{"compound": "calcium metagermanate perovskite", "space_group": "Pnma", "method": "MS2", "bulk elastic modulus [GPa]": 189, "experiment": "bulk modulus 194.6 GPa (ultrasonic interferometry with synchrotron X-rays)"}
{"compound": "TbN", "space_group": "Fm-3m", "method": "revPBE", "bulk elastic modulus [GPa]": 152, "experiment": "bulk modulus 176 GPa (high-pressure X-ray powder diffraction to 43 GPa)"}
{"compound": "cubic LaRu4P12", "space_group": "Im-3", "method": "MS2", "bulk elastic modulus [GPa]": 176, "experiment": "bulk modulus 172 GPa (powder, high-pressure synchrotron XRD)"}
{"compound": "LiYF4", "space_group": "I41/a", "method": "hybrid DFT (HSE06)", "bulk elastic modulus [GPa]": 84, "experiment": "bulk modulus 80 GPa (equation-of-state fit to experimental data)"}
{"compound": "pyrite iron disulphide", "method": "revPBE+D3", "bulk elastic modulus [GPa]": 176, "experiment": "bulk modulus 141.2 GPa (X-ray diffraction in diamond-anvil cells)"}
{"compound": "orthorhombic manganese(II) orthosilicate", "space_group": "Pnma", "method": "RPBE", "bulk elastic modulus [GPa]": 49, "experiment": "bulk modulus 129.8 GPa (single crystal, 295 K, Brillouin spectroscopy)"}
{"compound": "barium metal-I", "method": "DFT-PBEsol", "bulk elastic modulus [GPa]": 9, "experiment": "bulk modulus 9.61 GPa (298 K)"}
{"compound": "rhombohedral praseodymium aluminate", "method": "r2SCAN+D4", "bulk elastic modulus [GPa]": 209}
{"compound": "rutile zinc difluoride", "space_group": "P42/mnm", "method": "PBE+D3", "bulk elastic modulus [GPa]": 103, "experiment": "bulk modulus 110.54 GPa (rutile, 298 K, adiabatic, Hill average of single-crystal constants, ultrasonic pulse)"}
{"compound": "cubic cadmium(II) sulfide", "space_group": "F-43m", "method": "DFT (r2SCAN)", "bulk elastic modulus [GPa]": 60, "experiment": "CdS (P63mc): bulk modulus 61.5 GPa"}
{"compound": "zirconium tin carbide MAX phase", "method": "DFT (r2SCAN)", "bulk elastic modulus [GPa]": 137}
{"compound": "palladium", "method": "revPBE+D3", "bulk elastic modulus [GPa]": 203, "experiment": "bulk modulus 180.8 GPa (fcc)"}
{"compound": "fluorite-type SrCl2", "space_group": "Fm-3m", "method": "vdW-DF-cx", "bulk elastic modulus [GPa]": 37, "experiment": "bulk modulus 36.2 GPa"}
{"compound": "γ-Ge3N4", "space_group": "Fd-3m", "method": "HSEsol", "bulk elastic modulus [GPa]": 272, "experiment": "bulk modulus 295 GPa (γ, spinel, equation of state)"}
{"compound": "1T-titanium diselenide", "method": "r2SCAN, Reuss's bound, as under hydrostatic pressure", "bulk elastic modulus [GPa]": 18}
{"compound": "hcp holmium", "method": "r2SCAN+D4", "bulk elastic modulus [GPa]": 44, "experiment": "bulk modulus 42 GPa (hcp, equation of state fit)"}
{"compound": "ilmenite (ferrous titanate)", "method": "PET-OMat, Reuss's bound at 300 K, on a structure that the potential relaxed and DFT didn't", "bulk elastic modulus [GPa]": 150, "experiment": "bulk modulus 177 GPa (ilmenite, K' fixed at 4, high-pressure X-ray diffraction)"}
{"compound": "Mn3Sn", "space_group": "P63/mmc", "method": "HSE06+D3", "remark": "D3 may have made this false; near a switch in D3", "bulk elastic modulus [GPa]": 74, "experiment": "bulk modulus 64.5 GPa (hexagonal kagome, antiferromagnetic, single crystal, 300 K, resonant ultrasound spectroscopy)"}
{"compound": "BaSO4", "space_group": "Pnma", "method": "DFT (LDA)", "bulk elastic modulus [GPa]": 68, "experiment": "bulk modulus 58.2 GPa (barite, single crystal, 298 K, adiabatic)"}
{"compound": "Ca2N", "space_group": "R-3m", "method": "PBE+D3", "bulk elastic modulus [GPa]": 38, "experiment": "bulk modulus 45 GPa (synchrotron powder XRD in a diamond-anvil cell at room temperature)"}
{"compound": "B1 ytterbium monotelluride", "method": "optB88-vdW", "bulk elastic modulus [GPa]": 41, "experiment": "bulk modulus 46 GPa"}
{"compound": "rocksalt ytterbium monoselenide", "method": "DFT (r2SCAN)", "bulk elastic modulus [GPa]": 58, "experiment": "bulk modulus 61 GPa"}
{"compound": "melilite-type dicalcium magnesium disilicate", "method": "vdW-DF2", "bulk elastic modulus [GPa]": 88, "experiment": "bulk modulus 93.5 GPa (powder, synchrotron X-ray diffraction)"}
{"compound": "α-MoSi2", "space_group": "I4/mmm", "method": "DFT-PBE", "bulk elastic modulus [GPa]": 206, "experiment": "bulk modulus 193.5 GPa (tetragonal, sample density 6.041 g/cm3, about 97% dense)"}
{"compound": "lanthanum zirconate pyrochlore", "method": "DFT-PBE", "bulk elastic modulus [GPa]": 157, "experiment": "bulk modulus 168 GPa (powder, synchrotron XRD in a diamond anvil cell)"}
{"compound": "CaIrO3", "space_group": "Cmcm", "method": "vdW-DF2", "bulk elastic modulus [GPa]": 146, "experiment": "bulk modulus 181 GPa (single crystal, single-crystal compression to 8 GPa)"}
{"compound": "B1 potassium fluoride", "method": "B3LYP", "bulk elastic modulus [GPa]": 31, "experiment": "bulk modulus 30.22 GPa (298 K, isothermal)"}
{"compound": "cubic lutetium(III) oxide", "method": "HSE06+D3", "bulk elastic modulus [GPa]": 167, "experiment": "bulk modulus 139 GPa (293 K)"}
{"compound": "antifluorite beryllium carbide", "method": "DFT-PBE", "bulk elastic modulus [GPa]": 202}
{"compound": "cubic BaZrO3", "space_group": "Pm-3m", "method": "r2SCANh", "bulk elastic modulus [GPa]": 168}
{"compound": "calcite-type ferrous carbonate", "method": "PBEsol, Reuss's bound, as under hydrostatic pressure", "bulk elastic modulus [GPa]": 116, "experiment": "bulk modulus 117 GPa (siderite, 300 K)"}
{"compound": "scheelite-type BaMoO4", "space_group": "I41/a", "method": "r2SCAN, under hydrostatic pressure", "bulk elastic modulus [GPa]": 63, "experiment": "bulk modulus 56 GPa (scheelite, high-pressure synchrotron powder X-ray diffraction)"}